Computed values

Within TM, Mg₆In₂N (#225) is found to have a density of states within about 0.4 eV of the Fermi level of 0.403 states/eV per atom.

Within BEEF-vdW, the neutral V_Ir defect in Ca₂IrCuN (#123) (calculated in a cell of 30 atoms) is found to have a density of states within about 0.4 eV of the Fermi level of 0.390 states/eV per atom.

MnRuNiAl (#216) was studied in rVV10, where its density of states within about 0.4 eV of the Fermi level equals 0.704 states/eV per atom, its spin polarisation near the Fermi level equals 59.74 % and its largest spin moment on one atom equals 3.118 μB.

Within r2SCAN meta-GGA, the neutral V_Al defect in AlSnS₂ (#166) (calculated in a cell of 28 atoms) (remark: doubtful: the average over energy may be far from the value at the Fermi level itself, and can even change the other way) is found to have a density of states within about 0.4 eV of the Fermi level of 0.074 states/eV per atom.

Within HSE06 hybrid DFT, Ca₄Ir (#141) is found to have a density of states within about 0.4 eV of the Fermi level of 0.483 states/eV per atom.

Zr₂Co₂Al (#71) was studied in BEEF-vdW, where its density of states within about 0.4 eV of the Fermi level equals 0.927 states/eV per atom.

Within r2SCAN+D3(BJ)-ATM, the Mo_V defect (site 1 of 9) in V₉Te₈ (#1) (on 1 of 18 sublattice sites) is found to have a density of states within about 0.4 eV of the Fermi level of 0.602 states/eV per atom.

Ba₃Zn₄Si₄ (#12) was studied in HSE12s, where its density of states within about 0.4 eV of the Fermi level equals 0.240 states/eV per atom.

Nb substituting for Ru in RuO2 (Pa-3) (1 in 8) was studied in r2SCAN+D3(BJ)-ATM, where its density of states within about 0.4 eV of the Fermi level equals 0.553 states/eV per atom.

As measured, Sr2Fe3O3Se2 (Pbam) has an ordered moment of 3.3 μB (for Fe, 2 K, neutron powder diffraction). Sr₂Fe₃O₃Se₂ (#55) was studied in r2SCAN+rVV10, where its density of states within about 0.4 eV of the Fermi level equals 0.272 states/eV per atom, its spin polarisation near the Fermi level equals -86.02 % and its largest spin moment on one atom equals 3.487 μB.

BaYSb (#139) was studied in r2SCAN meta-GGA, where its density of states within about 0.4 eV of the Fermi level equals 1.103 states/eV per atom.

The Hf_Mo defect in molybdenum monophosphide (MoP) (#156) (on 1 of 18 sublattice sites) was studied in v2-sregTM, where its density of states within about 0.4 eV of the Fermi level equals 0.430 states/eV per atom.

The neutral V_Ge defect in LaAl₃Ge₂ (#194) (calculated in a cell of 48 atoms) was studied in r2SCAN meta-GGA, where its density of states within about 0.4 eV of the Fermi level equals 0.402 states/eV per atom.

Within HSE12s, the neutral Scᵢ defect in ScAg₈ (#139) (calculated in a cell of 27 atoms) is found to have a density of states within about 0.4 eV of the Fermi level of 0.391 states/eV per atom.

La₂YSb₂ (#127) was studied in r2SCAN+SOC, where its density of states within about 0.4 eV of the Fermi level equals 0.833 states/eV per atom.

Ni4Au3In2 (C2/m) was studied in r2SCAN meta-GGA, where its density of states within about 0.4 eV of the Fermi level equals 0.639 states/eV per atom.

Within DFT (PBEsol), Co₃Ni (#194) is found to have a density of states within about 0.4 eV of the Fermi level of 0.830 states/eV per atom, a spin polarisation near the Fermi level of -53.46 % and a largest spin moment on one atom of 1.693 μB.

Within HSE06 hybrid DFT, NbNi₃ (#166) is found to have a density of states within about 0.4 eV of the Fermi level of 0.401 states/eV per atom.

Sc10Ga3As3 (P-62m) was studied in DFT-LDA (remark: doubtful: the average over energy may be far from the value at the Fermi level itself, and can even change the other way), where its density of states within about 0.4 eV of the Fermi level equals 0.786 states/eV per atom.

The W_V defect (site 1 of 5) in V₁₁Ru (#12) (on 1 of 22 sublattice sites) was studied in r2SCAN meta-GGA, where its density of states within about 0.4 eV of the Fermi level equals 1.234 states/eV per atom.

Within r2SCAN meta-GGA, Ru₇Co₅ (#156) (remark: not the ground state) is found to have a density of states within about 0.4 eV of the Fermi level of 0.978 states/eV per atom, a spin polarisation near the Fermi level of -16.35 % and a largest spin moment on one atom of 1.931 μB.

The Si_Ga defect in Ti₆Ga₂N (#123) (on 1 of 8 sublattice sites) was studied in SOGGA, where its density of states within about 0.4 eV of the Fermi level equals 1.038 states/eV per atom.

The neutral Nᵢ defect in Nb₂Ru (#139) (calculated in a cell of 27 atoms) was studied in SOGGA, where its density of states within about 0.4 eV of the Fermi level equals 0.837 states/eV per atom.

Within HSE06 hybrid DFT, the neutral V_Pd defect in La₂Pd₆BSn (#12) (calculated in a cell of 30 atoms) is found to have a density of states within about 0.4 eV of the Fermi level of 0.409 states/eV per atom.

Within r2SCAN+rVV10, the Pb_Sb defect in SrPdSb (#194) (on 1 of 8 sublattice sites) is found to have a density of states within about 0.4 eV of the Fermi level of 0.635 states/eV per atom.

The As_O defect in pyrite iridium(IV) oxide (on 1 of 16 sublattice sites) was studied in optB86b-vdW, where its density of states within about 0.4 eV of the Fermi level equals 0.602 states/eV per atom.

Within MS-B86bl, the neutral Pd_Y defect (4-fold site) in Y₃Pd₂ (#127) (calculated in a cell of 30 atoms) is found to have a density of states within about 0.4 eV of the Fermi level of 0.894 states/eV per atom.

NbMoS3Se (P1) was studied in HSE06+D3(BJ), where its density of states within about 0.4 eV of the Fermi level equals 0.383 states/eV per atom.

The Zr_Sc defect (3-fold site) in Sc₄InN₃ (#194) (on 1 of 24 sublattice sites) was studied in r2SCAN+rVV10, where its density of states within about 0.4 eV of the Fermi level equals 0.250 states/eV per atom.

The Au_Ti defect in MoSi2-type Ti₂Pd (#139) (on 1 of 18 sublattice sites) was studied in optB88-vdW, where its density of states within about 0.4 eV of the Fermi level equals 0.945 states/eV per atom.

Within DFT-LDA, La₅Cu₂Bi (#140) is found to have a density of states within about 0.4 eV of the Fermi level of 1.203 states/eV per atom.

Ga substituting for Al (site 2 of 4) in Hf3NbAl8 (Cm) (1 in 24) was studied in DFT (PBEsol), where its density of states within about 0.4 eV of the Fermi level equals 0.416 states/eV per atom.